Formula & Space group & Case & Theory & E$_{vac}$ − E$_{VBM}$ [eV] & experimental value \\
\hline
orthorhombic germanium(II) sulfide & - & (001) surface plane, top layer S, then Ge, from the bulk band edges & DFT-HSE06 & 5.79 & GeS (orthorhombic layered, Pnma): ionisation energy = 5.74 eV (XPS) \\
BaMgMnF$_{7}$ & P2$_{1}$/c, monoclinic & (010) surface plane, top layer 2 F, then BaF, from the bulk band edges & r2SCAN+U & 6.20 & - \\
SiTe$_{2}$ (silicon ditelluride) & I$\bar{4}$2d, tetragonal & (101) surface plane, top layer half a plane of Te, then Te and Si, from the bulk band edges & DFT-HSE06 & 5.87 & - \\
Mg$_{6}$NiO$_{8}$ & Fm$\bar{3}$m, cubic & (100) surface plane, top layer O, then Mg$_{4}$O$_{2}$, from the bulk band edges & r2SCAN+U & 5.90 & - \\
InAsO4·H2O & P-1 & (010) surface, ending in H (out of OH) over O, H, O (out of OH) and In, from the bulk band edges & DFT-HSE06 & 7.99 & - \\
Cs$_{2}$Na$_{3}$TlO$_{4}$ & P2$_{1}$/c, monoclinic & (001) surface plane, top layer Na, then Na and O, from the bulk band edges & DFT-r2SCAN & 3.34 & - \\
AgFeV$_{2}$O$_{7}$ & P$\bar{1}$, triclinic & (100) surface plane, top layer O, then O and AgFe, from the bulk band edges & r2SCAN+U & 6.93 & - \\
BeO (beryllium monoxide) & P6$_{3}$/m, hexagonal & (10$\bar{1}$0) surface plane, top layer BeO, then Be, from the bulk band edges & DFT-r2SCAN & 7.66 & - \\
MgSe & R3m & (01-12) surface, ending in half a plane of Mg over Se and Se, from the bulk band edges & r2SCAN+rVV10 & 6.69 & - \\
MgSiTeO$_{6}$ & P$\bar{3}$1c, trigonal & (10$\bar{1}$2) surface plane, top layer 2 O, then O, from the bulk band edges & DFT-HSE06 & 9.35 & - \\
ZrCuSiAs-type LaZnAsO & - & (101) surface plane, top layer As, then ZnO, from the bulk band edges & DFT-r2SCAN & 4.60 & - \\
K$_{2}$MoO$_{3}$S & C2/m, monoclinic & (20$\bar{1}$) surface plane, top layer K, then KOS, from the bulk band edges & DFT-r2SCAN & 4.85 & - \\
ordered CdSe$_{0.25}$S$_{0.75}$ & R3m, rhombohedral & (10$\bar{1}$16) surface plane, top layer Cd$_{4}$SeS$_{3}$, then Cd$_{4}$SeS$_{3}$, from the bulk band edges & DFT-HSE06 & 6.29 & - \\
NpCl4 & I41/amd & (101) surface, ending in Cl over Cl and 2 Cl, from the bulk band edges & DFT-HSE06 & 8.53 & - \\
Zn2MnTa2O8 & C2/c & (100) surface, ending in Zn over O, from the bulk band edges & r2SCAN+U & 5.04 & - \\
Cd$_{2}$P$_{2}$O$_{7}$ (cadmium diphosphate) & P$\bar{1}$, triclinic & (001) surface plane, top layer 2 O, then CdO, from the bulk band edges & DFT-r2SCAN & 8.09 & - \\